DFT results

formula & symmetry & system & theory & remark & result & measured \\
\hline
NbWS4 & - & sheet & PBE & - & density of states within about 0.2 eV of the Fermi energy 0.446 states/eV per atom & - \\
NaGdTi2O6 & I-42m & - & SevenNet-0 (machine-learned potential) & - & lowest optical phonon frequency at Γ (imaginary shown as negative) -132.8 cm⁻¹ & - \\
hcp Ni & - & - & rSCAN & doubtful & mean Fermi speed 2.390 10⁵ m/s & - \\
Ba$_2$LaLi$_3$O$_7$ & Pmmm & - & PET-OMat-S (machine-learned potential) & - & cell volume per atom 14.3 Å³/atom & - \\
GaLuO3 & C2/m & - & SevenNet-0+D3(BJ) (machine-learned potential) & - & lowest optical phonon frequency at Γ (imaginary shown as negative) 41.40 cm⁻¹ & - \\
Zr$_3$GeO$_8$ & I$\bar{4}$2m & - & GW (G0W0 from PBE) & - & calculated lowest direct bandgap 5.742 eV & - \\
ordered W$_{0.5}$Mo$_{0.5}$N & Pmc2$_1$ & +1.5% biaxial strain in the (100) plane & PBEsol & - & density of states within about 0.2 eV of the Fermi energy 0.454 states/eV per atom; energy difference ΔE with respect to the unstrained lattice 10.77 meV per atom; average of the two in-plane principal stresses (tension taken as positive) 11.09 GPa & - \\
HfO$_2$ & P4$_2$/nmc & - & HSE06@PBE & - & calculated VBM–CBM gap 6.45 eV & HfO2 (amorphous): band gap = 5.7 eV (electron energy loss spectroscopy) \\
cubic perovskite KMnF$_3$ & - & -1% biaxial strain in the (001) plane & PET-OMat-S (machine-learned potential) & - & energy difference ΔE with respect to the unstrained lattice 1.236 meV per atom; average of the two in-plane principal stresses (tension taken as positive) -1.305 GPa & - \\
Rb2SiF6 & Fm-3m & -1% uniaxial strain along [111] & PBEsol & - & cell volume per atom 16.4 Å³/atom & - \\
ordered Hf$_{0.25}$Ti$_{0.75}$O$_2$ & C2/m & -0.75% uniaxial strain along [001] & r²SCAN & - & cell volume per atom 10.9 Å³/atom & - \\
WZ AlAs & - & - & r²SCAN & without LO-TO splitting & highest Γ-point phonon frequency 365 cm⁻¹ & AlAs (zinc blende, F-43m): highest zone-centre phonon = 363 cm⁻¹ (Raman) \\
Mg$_3$CdZn$_2$O$_6$ & P3m1 & - & HSE03 & - & calculated lowest direct bandgap 2.059 eV & - \\
ordered YSc$_{0.5}$In$_{0.5}$N$_2$ & P2/m & - & PBEsol & - & shortest In–X distance (X in the first shell) 2.342 Å; maximum distance from In to its first-shell neighbors 2.412 Å & - \\
InGaAlN$_3$ & P3m1 & - & r²SCAN & doubtful & harmonic mean of the directional hole effective masses 0.466 m_0 & - \\
YSn3 & Pm-3m & - & LDA & without LO-TO splitting & highest Γ-point phonon frequency 156 cm⁻¹ & - \\
ordered Cd$_{0.1}$Zn$_{0.9}$ & Amm2 & - & optB86b-vdW & - & density of states within about 0.2 eV of the Fermi energy 0.251 states/eV per atom & - \\
WMoTe4 & - & sheet & PBE & doubtful: it includes the strain energy of another functional's geometry & formation energy -0.18 eV per atom & - \\
B2TaNbO8 & I-4m2 & - & LDA & - & K$_0$ 302 GPa & - \\
Mg$_3$AlGaO$_6$ & R3m & - & PBEsol & doubtful & harmonic mean of the directional hole effective masses 3.760 m_0 & - \\
BiGaSe2Te & R3m & - & r²SCAN+D3(BJ) & - & calculated VBM–CBM gap 0.00 eV & - \\
Ga3AlN4 & Cm & - & r²SCAN & doubtful: it includes the strain energy of another functional's geometry & energy relative to the Pm ordering with 38% unlike pairs 0.622 meV per atom & - \\
Nd$_2$CuO$_4$ & Fmmm & - & HSE06 & - & maximum atom-resolved spin moment 2.866 μ_B & Nd2CuO4 (I4/mmm): ordered moment = 1.3 μB (for Nd, 0.4 K, neutron diffraction) \\
CuAl$_2$O$_2$S$_2$ & Imma & +1.5% uniaxial strain along [010], other dimensions held & SevenNet-l3i5 (machine-learned potential) & - & energy difference ΔE with respect to the unstrained lattice 0.946 meV per atom; applied uniaxial stress (σ > 0 for tension) 1.542 GPa & - \\